Computed values

r2SCAN predicts that Sc2IrSi2 (space group P4/mbm) has a zz component of the Ir electric-field-gradient tensor in its principal axis system of 5.86 ×10²¹ V/m² and an asymmetry parameter η of the Ir EFG tensor of 0.00.
r²SCAN+rVV10 with HSE06 band edges gives a GeS(100)/MgB₄(100) heterostructure an Ev(GeS) - Ev(MgB₄) of -1.29 eV and an Ec(GeS) - Ec(MgB₄) of -0.26 eV.
r²SCAN with HSE06 band edges predicts that La at the Ba position in Ba₂Mg(BO₃)₂ (space group R-3m) (defect formation energy minimized over growth conditions) has a formation energy ΔEf with the Fermi level at the center of the bandgap of 0.09 eV.
r²SCAN+rVV10 predicts that the 197Au Mössbauer resonance in Li₄AuI₅ (space group R3m) has an electric quadrupole splitting at the gold nucleus of 0.07 mm/s, a zz component of the Au electric-field-gradient tensor in its principal axis system of 0.67 ×10²¹ V/m² and an asymmetry parameter η of the Au EFG tensor of 0.00.
r2SCAN gives the 193Ir Mössbauer resonance in Fe₇Ir (space group I4/mmm) an electric quadrupole splitting at the iridium nucleus of -0.04 mm/s, a zz component of the Ir electric-field-gradient tensor in its principal axis system of -0.29 ×10²¹ V/m² and an asymmetry parameter η of the Ir EFG tensor of 0.00.
r²SCAN+rVV10 predicts that the 197Au Mössbauer resonance in Na₅AuSe₁₂ (space group P2₁) has an electric quadrupole splitting at the gold nucleus of 2.30 mm/s, a zz component of the Au electric-field-gradient tensor in its principal axis system of 21.7 ×10²¹ V/m² and an asymmetry parameter η of the Au EFG tensor of 0.09.
r²SCAN+U predicts that Ag2CuHgF6 (space group P21/c) has a zz component of the Hg electric-field-gradient tensor in its principal axis system of -28.3 ×10²¹ V/m², an asymmetry parameter η of the Hg EFG tensor of 0.21, an absolute value of eQV_zz/h at the mercury nucleus of 265 MHz and a Hg NQR frequency ν_NQR (highest line) of 134 MHz.
r2SCAN predicts that Sc2Al (space group P63/mmc) has a magnetic ordering (Curie) temperature of 105 K.
r2SCAN gives RhSnIrO6 (space group P42nm) an absolute value of eQV_zz/h at the iridium nucleus of 315 MHz and an Ir NQR frequency ν_NQR (highest line) of 176 MHz.
HSE06+SOC gives tetragonal BiOI (space group P4/nmm) an undoped Seebeck coefficient at 900 K of -551 μV K⁻¹.
r²SCAN+SOC gives Ni6RhIr (space group P-6m2) a local orbital moment on Rh for spin quantisation along the c axis of 0.074 Bohr magnetons, a local orbital moment on Ir for spin quantisation along the c axis of 0.174 Bohr magnetons, an orbital moment μL of Rh for spins parallel to the a axis of 0.074 Bohr magnetons and an orbital moment μL of Ir for spins parallel to the a axis of 0.173 Bohr magnetons.
r²SCAN+SOC gives Y₂CoGa (space group P4/mmm) a local orbital moment on Y for spin quantisation along the c axis of -0.005 Bohr magnetons and an orbital moment μL of Y for spins parallel to the a axis of -0.005 Bohr magnetons.
r2SCAN predicts that AgSc(SeO₄)₂ (space group C2/m) (300 K) has a percentage of the inverse lifetime of heat-carrying phonons due to four-phonon collisions of 12 and a percentage of lattice thermal conductivity from wave-like tunnelling of 28.
r2SCAN gives the 193Ir Mössbauer resonance in IrV₂S₄ (space group C2/m) an electric quadrupole splitting at the iridium nucleus of 1.48 mm/s, a zz component of the Ir electric-field-gradient tensor in its principal axis system of 8.77 ×10²¹ V/m² and an asymmetry parameter η of the Ir EFG tensor of 0.75.
r2SCAN predicts that SrNi₂Ir (space group R3m) has a magnetic ordering (Curie) temperature of 88 K.
HSE06+SOC predicts that holes in hexagonal-diamond Ge (space group P63/mmc) has a Seebeck coefficient α for a doping density of 1e+18/cm³ at 900 K of -145 μV K⁻¹, a Seebeck coefficient α for a doping density of 1e+19/cm³ at 900 K of 181 μV K⁻¹ and a Seebeck coefficient α for a doping density of 1e+20/cm³ at 900 K of 165 μV K⁻¹.
HSE06+SOC gives electrons in the conduction band of Sr₂Al₆O₁₁ (space group Pnnm) a Seebeck coefficient α for a doping density of 1e+18/cm³ at 900 K of -528 μV K⁻¹, a Seebeck coefficient α for a doping density of 1e+19/cm³ at 900 K of -331 μV K⁻¹ and a Seebeck coefficient α for a doping density of 1e+20/cm³ at 900 K of -148 μV K⁻¹.
HSE06+SOC gives positive charge carriers (holes) in LiTcO₄·3H₂O (space group P6₃mc) (remark: The holes are so heavy that they may hop rather than move in bands, which the calculation assumes) a Seebeck coefficient α for a doping density of 1e+18/cm³ at 600 K of 870 μV K⁻¹, a Seebeck coefficient α for a doping density of 1e+19/cm³ at 600 K of 671 μV K⁻¹, a Seebeck coefficient α for a doping density of 1e+20/cm³ at 600 K of 472 μV K⁻¹ and a Seebeck coefficient α for a doping density of 1e+21/cm³ at 600 K of 270 μV K⁻¹.
r2SCAN predicts that CdAl₂SeS₃ (space group P1) has an rms displacement of Se along the a axis at 298 K of 0.104 Å, an rms vibrational amplitude of Se in the b direction at 298 K of 0.103 Å, a Se c-axis RMS displacement at 298 K of 0.114 Å, an rms displacement of S along the a axis at 298 K of 0.105 Å, an rms vibrational amplitude of S in the b direction at 298 K of 0.105 Å and a S c-axis RMS displacement at 298 K of 0.101 Å.
r²SCAN+SOC gives FePd₃Cu₂ (space group P4/mmm) a magnetocrystalline anisotropy K of 0.15 MJ/m³, a magnetocrystalline energy of 0.073 meV per magnetic atom, a μ₀H_K of 0.64 T, a magnetic hardness parameter κ of 0.75 and a theoretical maximum energy product of 65 kJ/m³.
r²SCAN+rVV10 gives Gd₃Au₃Bi₄ (space group I-43d) a zz component of the Au electric-field-gradient tensor in its principal axis system of 0.124 ×10²¹ V/m² and an asymmetry parameter η of the Au EFG tensor of 0.36.
r²SCAN+DMFT at 600 K with a fixed double counting, paramagnetic gives sulvanite Cu₃VS₄ (r2SCAN-optimized structure) a calculated bandgap energy of 1.10 eV. In experiments on it, the band gap is 1.3 eV (infrared absorption edge).
r²SCAN with HSE06 band edges gives Al at the Sn position in Ba₃Sn₂O₇ (space group I4/mmm) (defect formation energy minimized over growth conditions) (remark: further charges may be stable) a formation energy ΔEf with the Fermi level at the center of the bandgap of 1.28 eV.
HSE06+SOC predicts that electrons in Na6Ge2S7 (space group C2/c) has a largest ratio of power factor to scattering time at 900 K of 7.9 ×10¹⁰ W/(m K² s).
r²SCAN+SOC predicts that Al2CO (space group R-3m) (remark: The undoped crystal's own electrons and holes change the coefficient by 10 μV/K or more up to 10¹⁸ per cm³ at 900 K, and the second set's often at heavier doping and lower temperature too. Those values hang on the gap, and on giving electrons and holes the same relaxation time. r2SCAN usually makes a gap too narrow. HSE06 gives these bands a gap of 1.76 eV) has an intrinsic a-axis conductivity normalised by the relaxation time τ at 600 K of 5.5e-05 ×10¹⁸ per Ω m s and a relaxation-time-normalized electrical conductivity of the undoped crystal parallel to the c axis at 600 K of 6.2e-05 ×10¹⁸ per Ω m s.
MS2 predicts that K (potassium) (space group Im-3m) has an isotropic shear modulus of 1.29 GPa, an orientation-averaged Young's modulus of 3.47 GPa, a polycrystalline Poisson's ratio ν of 0.339, an elastic modulus C11 of 4.1 GPa, an elastic modulus C12 of 3.3 GPa and an elastic modulus C13 of 3.3 GPa. Experimentally, it has a shear modulus of 1.3 GPa (bcc), a Young's modulus of 3.5 GPa (bcc, 83 K), a Poisson's ratio of 0.35 (bcc), a C11 of 3.7 GPa (bcc, single crystal, 298 K) and a C12 of 3.3 GPa (single crystal).
r2SCAN predicts that La₂Ti₂O₅Se₂ (space group C2/m) has a DOS-weighted average phonon frequency ωav of 277 1/cm, a Debye temperature from the mean phonon frequency of 531 K, a largest phonon DOS gap of 108 1/cm, a zero-point energy correction of 51.5 meV/atom and a heat capacity per unit mass at constant volume and 298 K of 0.377 J g⁻¹ K⁻¹.
r²SCAN+SOC predicts that Fe4Ni7Cu (space group P-1) has a magnetocrystalline energy of 0.016 meV per magnetic atom.
r²SCAN with HSE06 band edges predicts that Cr at the Sn position in Ti₃Sn₇O₂₀ (space group Cmmm) (crystallographic site 4l, frac. coords. 0 0.5 0.1, growth regime where the defect forms most easily) has a defect formation energy of the +1 charge state for EF at the valence band edge of -0.50 eV and a defect formation energy of the 0 charge state for EF at the valence band edge of 0.72 eV.
r2SCAN gives AuV₃O₉ (space group C2/c) a zz component of the Au electric-field-gradient tensor in its principal axis system of -12.9 ×10²¹ V/m², an asymmetry parameter η of the Au EFG tensor of 0.14, an absolute value of eQV_zz/h at the gold nucleus of 171 MHz and an Au NQR frequency ν_NQR (highest line) of 85.6 MHz.
r2SCAN predicts that Ni₉IrPt₂ (space group P4/mmm) has a zz component of the Ir electric-field-gradient tensor in its principal axis system of -1.10 ×10²¹ V/m², an asymmetry parameter η of the Ir EFG tensor of 0.00, an absolute value of eQV_zz/h at the iridium nucleus of 21.7 MHz and an Ir NQR frequency ν_NQR (highest line) of 10.8 MHz.
r²SCAN+SOC predicts that VPd2Pt4 (space group C2/m) has a vanadium orbital moment m_orb for the [0.53 0 1] spin direction of 0.048 Bohr magnetons, a palladium orbital moment m_orb for the [0.53 0 1] spin direction of 0.006 Bohr magnetons and a Pd orbital moment for magnetization along the b axis of -0.002 Bohr magnetons.